Benchmark for LaCdAsO (P4/nmm)

Lattice constant c: calculated: HSE06 9.303 Å | measured: 9.23 Å